Computed values

Zr2Ge (I4/mcm) was studied in r²SCAN+SOC, where its E_f equals -0.82 eV/atom. tetragonal Pb4ZnS5 (I-4m2) was studied in SevenNet-0 (machine-learned potential), where its E_f equals -0.45 eV/atom. Within HSE06, cubic RbCdIrH6 (F-43m) is found to have an E_f of -0.12 eV/atom. Within LDA, tetragonal CaPdAlSi2 (I-4m2) (remark: doubtful: it includes the strain energy of another functional's geometry) is found to have an E_f of -0.69 eV/atom. Within PBEsol, monoclinic CaV2O6 (C2/m) is found to have an E_f of -2.68 eV/atom. Measurements on it find a formation enthalpy of -2329 kJ/mol (298 K, Kubaschewski's thermochemical tables). K2SrOsO6 (Fm-3m) was studied in r2SCAN, where its E_f equals -1.81 eV/atom. Within r²SCAN+D3(BJ)-ATM, tetragonal Ca2La4In2SO (I4/mmm) is found to have an E_f of -1.37 eV/atom. stannite Cu2ZnGeSe4 (I-42m) was studied in PBEsol, where its E_f equals -0.34 eV/atom. SrMg3S4 (P4/mmm) was studied in PBEsol, where its E_f equals -1.55 eV/atom. Within rVV10, Po3TeSe8 (P2/m) is found to have an E_f of -0.06 eV/atom. monoclinic La6Sb2AsTe3 (C2/m) was studied in PET-MAD-S 1.6 (machine-learned potential), where its E_f equals -1.78 eV/atom. Within SevenNet-0 (machine-learned potential), rhombohedral In5AlN6 (R3) is found to have an E_f of -0.17 eV/atom. SrNiZnAl2 (I4mm) was studied in r2SCAN, where its E_f equals -0.33 eV/atom. Within PET-MAD-S 1.6 (machine-learned potential), ZrRhAl2 (P4/mmm) is found to have an E_f of -0.70 eV/atom. Fr4AgBr3 (Cmmm) was studied in PET-MAD-S 1.6 (machine-learned potential) (remark: doubtful: it relaxed to a cell whose proportions differ from the given one's by over 8%), where its E_f equals -1.42 eV/atom. orthorhombic YNi4Si (Cmmm) was studied in optB88-vdW (remark: doubtful: it includes the strain energy of another functional's geometry), where its E_f equals -0.60 eV/atom. Within PET-OMAD-S (machine-learned potential), monoclinic Cs2Al2As2S (C2/m) is found to have an E_f of -0.79 eV/atom. Within SCAN+rVV10, orthorhombic Zr3C (Immm) (remark: doubtful: it includes the strain energy of another functional's geometry) is found to have an E_f of -0.50 eV/atom. Sr2AuNi2 (Immm) was studied in HSE06 (remark: doubtful: it includes the strain energy of another functional's geometry), where its E_f equals -0.18 eV/atom. Within WC, rhombohedral NaRhSe2 (R3m) (remark: doubtful: it includes the strain energy of another functional's geometry) is found to have an E_f of -0.69 eV/atom. Within HSE06, tetragonal Mg2Sc2Au2AgZn (P-4m2) is found to have an E_f of -0.54 eV/atom. orthorhombic Cs2Rb2AuBr3 (Cmmm) was studied in rMS-RPBEl, where its E_f equals -1.42 eV/atom. monoclinic NaLiZnPbSe4 (Pc) was studied in PET-OMat-S (machine-learned potential), where its E_f equals -0.68 eV/atom. Within HSE06, triclinic In3Au6Bi2Sb (P1) is found to have an E_f of -0.10 eV/atom.